First-principles data

tetragonal YNbO4 | HSE12 | calculated band gap: 6.1 eV; vs experiment: YNbO4 (monoclinic fergusonite, C2/c): band gap 4.55 eV (powder, UV-vis diffuse reflectance)
Ba2SeTe(010) (No. 59), slab thickness = 16.9 Å | HSE06 | calculated band gap: 2.4 eV
Nb2VCN2 (No. 6), phosphorus substituting for carbon (site 1 of 2), 1 of 4 replaced | r2SCAN | lattice constant a: 5.928 Å | lattice constant b: 2.838 Å | lattice constant c: 7.775 Å | mean distance from the doped site to its 6 nearest neighbours: 2.324 Å | change in volume per atom: 3.651 %
Ba2Mg3Al (No. 166) | MS1 | density of states within about 0.4 eV of the Fermi level: 0.772 states/eV per atom
BSe (P-3m1), sheet, 1 layer | LDA+SOC (remark: doubtful) | electron effective mass: 0.31 electron masses
Ba2AuIn4Ge3 (C222), Sb substituting for Ge (4-fold site), 1 in 9 | r2SCAN+SOC (remark: doubtful: it includes the strain energy of another functional's geometry) | substitution energy: -0.1 eV
Cu3AsS4 (No. 215), germanium substituting for sulfur, 1 of 16 replaced | HSEsol (remark: doubtful: the average over energy may be far from the value at the Fermi level itself, and can even change the other way) | density of states within about 0.4 eV of the Fermi level: 0.201 states/eV per atom
RuCoPbO6 (No. 149), neutral hydrogen interstitial defect, 27 atoms per supercell | PBEsol+DMFT | largest lasting moment of a d shell in the paramagnet: 1.545 μB | largest instantaneous moment of a d shell: 2.172 μB
Mg2PtGaO6 (No. 146), neutral antisite gallium on the platinum sublattice, 40-site supercell, all Δμ = 0 relative to the elemental phases | MACE-MPA-0 (machine-learned potential) | formation energy: -2.0 eV
WCoPt(010) (No. 44), slab thickness = 9.2 Å | HSE06 | calculated band gap: 0.0 eV
MnFe9CoPt (No. 99), aluminum substituting for iron (site 2 of 6), 1 of 18 replaced | PBEsol (remark: doubtful) | net spin moment of the cell: 45.9 μB
CoRh2SeS3 (No. 166) | SevenNet-0 (machine-learned potential) | volume: 17 Å³ per atom
Zr2TiC2(010) (No. 12), slab thickness = 4.7 Å | r2SCAN | mean distance to the nearest neighbour: 2.163 Å | distance between the film's outermost nuclei: 2.307 Å | shortest distance between two atoms: 2.077 Å
pyrochlore In2Si2O7, germanium substituting for oxygen (4-fold site), 1 of 28 replaced | r2SCAN+D3(BJ) | substitution energy: 9.5 eV
Pt3Au2 (No. 164), neutral gold vacancy, 35 atoms per supercell | OFR2 | density of states within about 0.4 eV of the Fermi level: 0.988 states/eV per atom
Ta2Ti6Si5Ge3 (No. 6) | PBEsol | density of states within about 0.4 eV of the Fermi level: 0.608 states/eV per atom
Sn4GeTe5(100) (No. 79), slab thickness = 4.9 Å | HSE06 | surface energy: 0.2 J/m²
Mg2Zn6S7Se (P3m1) | HSE06 | calculated widest gap near the Fermi level: 2.764 eV | calculated gap between filled and empty levels: 2.764 eV
Mn4SnO8 (No. 12) | N12-SX (remark: not the ground state) | calculated widest gap near the Fermi level: 2.581 eV | calculated gap between filled and empty levels: 2.581 eV | largest spin moment on one atom: 3.623 μB
Mo5S7SeTe2, sheet | HISS | calculated widest gap near the Fermi level: 2.071 eV | calculated gap between filled and empty levels: 2.071 eV
K2AlF6 (P-3m1) | PBEsol | lowest optical phonon at the zone centre (negative if imaginary): 36.34 cm⁻¹
cubic perovskite CsEuF3, lanthanum substituting for europium, 1 of 8 replaced | PBEsol (remark: doubtful) | density of states within about 0.4 eV of the Fermi level: 1.412 states/eV per atom | spin polarisation near the Fermi level: 86.19 %
BaSrAl4O8 (No. 44), neutral lithium interstitial defect, 28-site supercell, all Δμ = 0 relative to the elemental phases | HSE06 (remark: doubtful: it includes the strain energy of another functional's geometry) | formation energy: 1.9 eV
Pd5Sn(100) (No. 12), slab thickness = 4.1 Å | HSEsol | work function: 4.5 eV
LaPdGa4 (Cmcm), (110) surface, 8.3 Å film | PBEsol | work function: 3.5 eV
Mg5Zn4Al4 (No. 2), neutral antisite zinc on the magnesium sublattice (4-fold site), 26 atoms per supercell | HSE06 | density of states within about 0.4 eV of the Fermi level: 0.339 states/eV per atom
Y8SiBi3Te4 (R-3m), neutral Te vacancy (site 2 of 2), 32-atom cell, from the pure elements | r2SCAN+rVV10 | formation energy: 4.3 eV
V5S8 (No. 12) | MS2 | density of states within about 0.4 eV of the Fermi level: 0.373 states/eV per atom | spin polarisation near the Fermi level: 63.93 % | largest spin moment on one atom: 1.869 μB; vs experiment: ordered moment 1.5 μB (for V, neutron diffraction)
Sc2Au4ZnGa(10-10) (No. 166), slab thickness = 6.6 Å | r2SCAN+SOC | density of states within about 0.2 eV of the Fermi level: 0.502 states/eV per atom
TiTe2 (No. 186), ultrathin sheet, 3 ML | rVV10 | work function: 5.0 eV; vs experiment: TiTe2 (1T-CdI2 type, P-3m1): work function 5.5 eV ((001) face, very-low-energy electron diffraction)
Na2LiPSe4 (I-4) | r2SCAN | electron effective mass: 0.74 electron masses
Li8O2BrCl3 (No. 38) | vdW-DF3-opt2 | energy of mixing from Li4OBr2 and Li4OCl2 in the I4/mmm structure: 4.109 meV/atom